Calculated properties

[r2SCAN] hexagonal Al3Pd2Gd (P6/mmm, #191): V/N = 17.6 Å3/atom; vs experimental value: volume = 17.60 Å³/atom (diffraction)
[HSE06] Ba15MgHf4Ti12O48 (Cm): V/N = 13.3 Å3/atom
[r2SCAN+rVV10] Pb4Zr3TeO13 (R3m): V/N = 14.6 Å3/atom
[r2SCAN+D4] orthorhombic SiSe (Pnma, #62): V/N = 21.9 Å3/atom
[r2SCAN] tetragonal Ga2Pd2La (P4/nmm, #129): V/N = 19.6 Å3/atom
[r2SCAN+rVV10] AgIn24As7Se24 (P1): V/N = 28.9 Å3/atom
[r2SCAN] rhombohedral ordered In0.5Ga0.5O (R32, #155): V/N = 14.8 Å3/atom
[r2SCAN] rhombohedral HgRb4P2 (R-3m, #166): V/N = 40.2 Å3/atom
[r2SCAN+rVV10] Pb27Sn8VTe36 (Pmm2): V/N = 33.4 Å3/atom
[r2SCAN+U] triclinic MgGe4V2O12 (P1, #1): V/N = 12.0 Å3/atom
[PBEsol] Zr3Ru4Ga (P4/mmm): V/N = 16.0 Å3/atom
[PBEsol] VMoC (P3m1): V/N = 11.4 Å3/atom
[r2SCAN] rhombohedral Cr3V3Ge2 (R32, #155): V/N = 12.6 Å3/atom
[vdW-DF-cx] rhombohedral PbGe4Te4Se (R3m, #160): V/N = 27.1 Å3/atom
[r2SCAN+rVV10] hexagonal TlHf3C2 (P63/mmc, #194): V/N = 15.8 Å3/atom
[r2SCAN+rVV10] orthorhombic Sc5Sb3 (Pnma, #62): V/N = 23.1 Å3/atom
[r2SCAN] orthorhombic Tl6Sr5Na (Immm, #71): V/N = 32.4 Å3/atom
[r2SCAN+rVV10] B2 AlOs: V/N = 13.4 Å3/atom
[r2SCAN] orthorhombic SnTiO4 (Pmn21, #31): V/N = 11.2 Å3/atom
[r2SCAN] tetragonal HgAgF4 (I4/mcm, #140): V/N = 14.0 Å3/atom
[r2SCAN] tetragonal Ni12CoGe3 (P4/mmm, #123): V/N = 10.9 Å3/atom
[r2SCAN+rVV10] cubic Rh3HfB (Pm-3m, #221): V/N = 13.6 Å3/atom
[r2SCAN] Zr5Ge3B (P63/mcm): V/N = 18.0 Å3/atom
[HSE06] monoclinic V12ZnCa3O32 (C2/m, #12): V/N = 13.1 Å3/atom
[r2SCAN+rVV10] monoclinic CrRb2S3 (C2/c, #15): V/N = 27.0 Å3/atom
[r2SCAN] tetragonal Bi2YO4Br (P4/mmm, #123): V/N = 17.4 Å3/atom; vs experimental value: volume = 17.10 Å³/atom (diffraction)
[r2SCAN+U] monoclinic MoScO4 (P2/c, #13): V/N = 11.3 Å3/atom
[r2SCAN+rVV10] monoclinic Bi8Ag3S13 (C2/m, #12): V/N = 24.0 Å3/atom
[rev-vdW-DF2] TbCuTe2 (P3m1): V/N = 28.0 Å3/atom
[r2SCAN+rVV10] BaAgTeF (P4/nmm): V/N = 24.6 Å3/atom
[r2SCAN] orthorhombic Ti2Ge3 (Immm, #71): V/N = 16.5 Å3/atom
[HSE06] monoclinic HgCu2SiSeS3 (Cm, #8): V/N = 20.3 Å3/atom